{"compound": "Sr2ZrSnO6", "space_group": "I4/m", "method": "MACE-MPA-0 (machine-learned potential)", "remark": "without LO-TO splitting", "highest phonon wavenumber at q = 0 (without LO–TO splitting) [cm⁻¹]": 728}
{"compound": "delta-GaSe", "space_group": "P63mc", "system": "-0.5% uniaxial strain along [11-20]", "method": "rev-vdW-DF2", "hole conductivity effective mass (directional harmonic mean) [m_e]": 0.197, "strain-induced change in total energy [meV/atom]": 0.181, "uniaxial stress σ (positive in tension) [GPa]": -0.417, "experiment": "GaSe (P63mc): hole mass = 1.33 m_e (film, 2 layers, in the basal plane, room-temperature ARPES)"}
{"compound": "delafossite CuRhO₂", "space_group": "R3̄m, No. 166", "system": "+3% equibiaxial strain in (0001)", "method": "PBEsol", "remark": "doubtful", "mean high-frequency relative permittivity": 11.89, "mean long-wavelength refractive index": 3.448}
{"compound": "anatase (TiO₂)", "method": "GW (G₀W₀@PBE)", "calculated band gap Eg [eV]": 3.6, "experiment": "band gap = 3.2 eV (anatase, bulk)"}
{"compound": "HfSnS4", "system": "sheet, on the lattice of HfSnSe4", "method": "HSE06", "calculated band gap Eg [eV]": 1.3}
{"compound": "BaHfS₃", "space_group": "P3m1, No. 156", "method": "PBEsol", "volume [Å³/atom]": 24}
{"compound": "Sc2O2Se", "space_group": "I4/mmm", "method": "PBE", "remark": "without LO-TO splitting", "highest phonon wavenumber at q = 0 (without LO–TO splitting) [cm⁻¹]": 587}
{"compound": "Cd₂HgSeTe₂", "space_group": "I4̄m2, No. 119", "method": "PBEsol+D3", "bulk modulus K [GPa]": 51}
{"compound": "cubic PbHfO₃", "space_group": "Pm3̄m, No. 221", "method": "revTPSS", "calculated band gap Eg [eV]": 2.4, "experiment": "PbHfO3 (perovskite, Pbam): band gap = 3.4 eV (optical measurement)"}
{"compound": "ordered Ge₀.₂₅Si₀.₇₅", "space_group": "R3m, No. 160", "system": "[0001] axis strained uniaxially by -2.4%", "method": "PBEsol", "mean transverse normal strain [%]": 0.446}
{"compound": "ordered HfS₀.₅Se₁.₅", "space_group": "P3m1, No. 156", "system": "+2% equibiaxial strain in (0001)", "method": "r2SCAN+rVV10", "strain-induced change in total energy [meV/atom]": 8.946, "average in-plane stress (tensile positive) [GPa]": 2.914}
{"compound": "RbCdBr₃", "space_group": "Pm3̄m, No. 221", "method": "rSCAN", "heat of formation [eV atom⁻¹]": -1.5, "experiment": "RbCdBr3 (Pnma): formation enthalpy = -727 kJ/mol (by solution calorimetry)"}
{"compound": "monoclinic ZrO2", "space_group": "P21/c", "system": "at 7.5 GPa", "method": "SevenNet-l3i5 (machine-learned potential)", "volume [Å³/atom]": 12, "experiment": "ZrO2 (P21/c) at ambient pressure: volume = 11.72 Å³/atom (diffraction)"}
{"compound": "h-BN", "space_group": "P63/mmc", "method": "rev-vdW-DF2", "G_Hill [GPa]": 92.92, "Hill-averaged Young's modulus [GPa]": 227.8, "relative energy E_rel (reference: P6̄m2 structure) [meV/atom]": 2.37, "experiment": "Young's modulus = 35 GPa (hexagonal, ceramic, hot-pressed, perpendicular to pressing direction); BN (cubic, F-43m): shear modulus = 409 GPa (isotropic average)"}
{"compound": "ordered GaP₀.₂₅As₀.₇₅", "space_group": "Cm, No. 8", "method": "SevenNet-l3i5 (machine-learned potential)", "heat of formation [eV atom⁻¹]": -0.4}
{"compound": "ordered HgS₀.₅Se₀.₅", "space_group": "P3m1, No. 156", "system": "(0001) in-plane biaxial strain of -3.6%, no out-of-plane cell relaxation", "method": "PBEsol", "remark": "doubtful", "strain-induced change in total energy [meV/atom]": 30.55}
{"compound": "InGaTe3", "space_group": "P63/mmc", "method": "PBEsol", "volume [Å³/atom]": 31}
{"compound": "Sr₂TiSnO₆", "space_group": "Fm3̄m, No. 225", "method": "AM05", "volume [Å³/atom]": 13}
{"compound": "Co₂CrGa", "space_group": "Fm3̄m, No. 225", "method": "PBEsol", "total magnetic moment per atom [Bohr magnetons per atom]": 0.8, "experiment": "saturation moment per atom = 0.7525 μB"}
{"compound": "Fe₂Co₃Ga", "space_group": "P4/mmm, No. 123", "system": "-3% equibiaxial strain in (100)", "method": "PET-OMat-S (machine-learned potential)", "volume [Å³/atom]": 11}
{"compound": "Pt₄B₃", "space_group": "C2/c, No. 15", "method": "PBEsol", "average distance from the Pt site to its first coordination shell [Å]": 2.277}
{"compound": "NiAs-type MnSb", "space_group": "P63/mmc", "system": "+2% biaxial strain in the (0001) plane", "method": "r2SCAN", "density of states within about 0.2 eV of the Fermi energy [states/eV per atom]": 0.391, "spin polarization near the Fermi level [%]": 5.97, "maximum site-projected spin moment [Bohr magnetons]": 3.713, "experiment": "unstrained MnSb (P63/mmc): ordered moment = 3.3 μB (powder, for Mn, 293 K, form factor extrapolated to H = 0, neutron diffraction)"}
{"compound": "Cd₃SeTe₂", "space_group": "P3m1, No. 156", "system": "at 6 gigapascals", "method": "PBE+D3", "remark": "without LO-TO splitting", "highest phonon wavenumber at q = 0 (without LO–TO splitting) [cm⁻¹]": 213}
{"compound": "ordered W₀.₅Mo₀.₅S₀.₅Te₁.₅", "space_group": "P3m1, No. 156", "system": "+1.2% equibiaxial strain in (0001)", "method": "HSE06", "remark": "doubtful: the step to a band edge, which was taken from another method's bands, may not hold here", "calculated minimum direct band gap [eV]": 0.675}